Experiment gives Cu2CdSiS4 (orthorhombic, Pmn21) at ambient pressure a band gap of 2.45 eV. At the r2SCAN+D3(BJ)-ATM level, orthorhombic Cu2CdSiS4 in Pmn21, orthorhombic (under 7.5 GPa) shows a calculated smallest direct gap of 1.776 eV.
According to ωB97X, tetragonal AgZn2GaSe4 in I-42m, tetragonal has a calculated smallest direct gap of 5.981 eV.
According to rev-vdW-DF2, tetragonal MgCdPbZnSe4 in I-4, tetragonal has a calculated smallest direct gap of 2.011 eV.
According to DSH, cubic Cs3TeF in Pm-3m, cubic has a calculated smallest direct gap of 3.836 eV.
At the BLYP level, TiNH in F-43m shows a calculated smallest direct gap of 0.618 eV.
In experiments on unstrained HgTe (F-43m), the band gap is 0 eV (a semimetal, at an unstated temperature). At the MN15 level, cubic mercuric telluride in F-43m, cubic (uniaxially strained by +2% along [111]) shows a calculated smallest direct gap of 0.917 eV.
According to GW (G₀W₀@PBEsol), trigonal scandium oxysulphide in P-3m1, trigonal (uniaxially strained by -3% along [0001]) has a calculated smallest direct gap of 4.359 eV.
At the LDA level, triclinic NaAgHgGeSSe3 in P1, triclinic (under biaxial strain of +2% in the (010) plane) (remark: doubtful: the gap is so narrow that the bands may be crossed or inverted) shows a calculated smallest direct gap of 0.245 eV.
According to HSE, Ca2MgN6C6O6 in R-3 has a calculated smallest direct gap of 5.771 eV.
According to LDA, cubic CsK3AuCl3 in Pm-3m, cubic ((111) plane strained biaxially by +3%, remaining dimensions unchanged) has a calculated smallest direct gap of 3.848 eV.
At the MS-B86bl level, rhombohedral ytterbium oxide chloride in R-3m, rhombohedral (under 2 GPa) (remark: 4f levels left out) shows a calculated smallest direct gap of 5.405 eV.
According to CAM-B3LYP, PdZnF4 in I-4 (remark: doubtful: it relaxed to a cell whose proportions differ from the given one's by over 8%) has a calculated smallest direct gap of 7.343 eV.
According to HSE, double perovskite strontium aluminum tantalate in Fm-3m, cubic has a calculated smallest direct gap of 5.229 eV.
At the DSH level, Ga2TeS in P63mc shows a calculated smallest direct gap of 1.776 eV.
According to SCAN+rVV10, ottemannite ditin trisulfide (under biaxial strain of -1% in the (001) plane) has a calculated smallest direct gap of 0.965 eV.
At the MS2 level, orthorhombic Sn2PbSiO8 in Cmm2, orthorhombic shows a calculated smallest direct gap of 0.757 eV.
According to r2SCAN+SOC, rhombohedral Mg2Pb2SnS5 in R3m, rhombohedral (under 2 GPa) has a calculated smallest direct gap of 0.817 eV.
In experiments on MgZnO2 (alloy, P63mc), the band gap is 4.5 eV (film). At the r2SCAN0 level, trigonal MgZnO2 in P3m1, trigonal (under biaxial strain of -2% in the (0001) plane) shows a calculated smallest direct gap of 4.357 eV.
According to HSE, rhombohedral Ge5SSe3Te in R3m, rhombohedral ((0001) plane strained biaxially by +1%, remaining dimensions unchanged) has a calculated smallest direct gap of 0.911 eV, an energy relative to the unstrained cell of 1.859 meV/atom and a mean in-plane stress, positive in tension of 1.239 GPa.
Experiment gives unstrained PtS (tetragonal, B17, P42/mmc) an optical gap of 0.8 eV (polycrystal). According to revPBE0, tetragonal platinum monosulfide in P42/mmc, tetragonal ([110], [001] shear strain component = +1.5%) has a calculated smallest direct gap of 2.523 eV.
At the HSE level, Mg2Be3S4Se in Imm2 shows a calculated smallest direct gap of 3.628 eV.
At the DD-r2SCANH level, rhombohedral zinc aluminum sulfide in R-3m, rhombohedral shows a calculated smallest direct gap of 3.305 eV.
At the DD-r2SCANH level, orthorhombic Ba5Se4Te in Immm, orthorhombic shows a calculated smallest direct gap of 3.323 eV.
At the M06 level, tetragonal PbZnSe2 in I-42d, tetragonal shows a calculated smallest direct gap of 2.401 eV.
According to HSE03, monoclinic MgZn5S2Se4 in Cm, monoclinic (uniaxially strained by -1% along [001]) has a calculated smallest direct gap of 2.567 eV.
At the HISS level, alpha-selenium(IV) oxide shows a calculated smallest direct gap of 6.128 eV.
At the vdW-DF3-opt2 level, tetragonal Ba2LaO3F in P4/nmm, tetragonal shows a calculated smallest direct gap of 2.413 eV.
At the r²SCAN level, trigonal Mg2Al2S3Te2 in P-3m1, trigonal (under biaxial strain of -2.4% in the (0001) plane) shows a calculated smallest direct gap of 3.278 eV.
At the r²SCAN level, NaPbIrH6 in P3m1 shows a calculated smallest direct gap of 2.752 eV.
According to HSE, orthorhombic Bi4S3O4 in Amm2, orthorhombic has a calculated smallest direct gap of 2.398 eV.
As measured, BaO (NaCl type, Fm-3m) has a smallest direct gap of 3.98 eV (single crystal, 2 K, direct gap at X point). At the HISS+SOC level, NiAs-type BaO in P63/mmc (started as P63/mmc) shows a calculated smallest direct gap of 4.430 eV.
According to HSE, ScGaAlN3 in P3m1 (-0.5% uniaxial strain along [1-100]) has a calculated smallest direct gap of 3.231 eV.